{"formula": "monoclinic CsRb2InBr4", "sg": "P2/m, #10", "case": "+3.6% uniaxial strain along [010], other dimensions held", "xc": "HSE06", "computed E_g [eV]": 4.02}
{"formula": "tetragonal InGa2AlSb4", "sg": "I-4, #82", "case": "+3% uniaxial strain along [110]", "xc": "r2SCAN+SOC", "computed E_g [eV]": 0.31}
{"formula": "rhombohedral WTe2", "sg": "R3m, #160", "lab value": "WTe2 (1T' monolayer, Pmn21): band gap = 0.06 eV (monolayer, film, doped, ARPES)", "xc": "HSE06", "computed E_g [eV]": 1.37}
{"formula": "rhombohedral Al2PSb", "sg": "R3m, #160", "case": "at 4 GPa", "xc": "AM05", "computed E_g [eV]": 0.36}
{"formula": "wurtzite ZnSe", "case": "+5.4% shear strain between [11-20] and [1-100]", "lab value": "unstrained ZnSe (wurtzite, P63mc): band gap = 2.8 eV (0 K, direct)", "xc": "PBEsol", "computed E_g [eV]": 1.15}
{"formula": "SbSeCl", "sg": "P3m1", "xc": "PBE0", "computed E_g [eV]": 1.98}
{"formula": "rhombohedral In2Al3N5", "sg": "R3m, #160", "case": "+2% biaxial strain in the (0001) plane", "xc": "DD-RSH-CAM", "computed E_g [eV]": 2.52}
{"formula": "rhombohedral CdZn3S3Se", "sg": "R3m, #160", "case": "+1.5% shear strain between [0001] and [11-20]", "xc": "B3PW91", "computed E_g [eV]": 2.64}
{"formula": "tetragonal Ba4Ge3O10", "sg": "I4/mmm, #139", "case": "+0.75% uniaxial strain along [110]", "xc": "HSE06", "computed E_g [eV]": 2.06}
{"formula": "hexagonal RbCuSe", "sg": "P63/mmc, #194", "case": "on the lattice of KCuSe", "xc": "HSE06", "computed E_g [eV]": 1.56}
{"formula": "orthorhombic KAuS", "sg": "Pnma, #62", "xc": "PBEsol", "computed E_g [eV]": 1.87}
{"formula": "orthorhombic Ga3B2Sb5", "sg": "Imm2, #44", "xc": "revPBE0", "computed E_g [eV]": 1.28}
{"formula": "monoclinic K2ThCu2S4", "sg": "C2/m, #12", "lab value": "band gap = 2.17 eV (optical measurement)", "xc": "HSE06", "computed E_g [eV]": 2.09}
{"formula": "rhombohedral LiNi", "sg": "R-3m, #166", "case": "on the lattice of MgNi", "xc": "HSE06", "computed E_g [eV]": 0.00}
{"formula": "tetragonal AgBSe2", "sg": "I-42d, #122", "xc": "LDA", "computed E_g [eV]": 1.57}
{"formula": "tetragonal WPtAu", "sg": "I4mm, #107", "case": "on the lattice of WPtNi", "xc": "HSE06", "computed E_g [eV]": 0.00}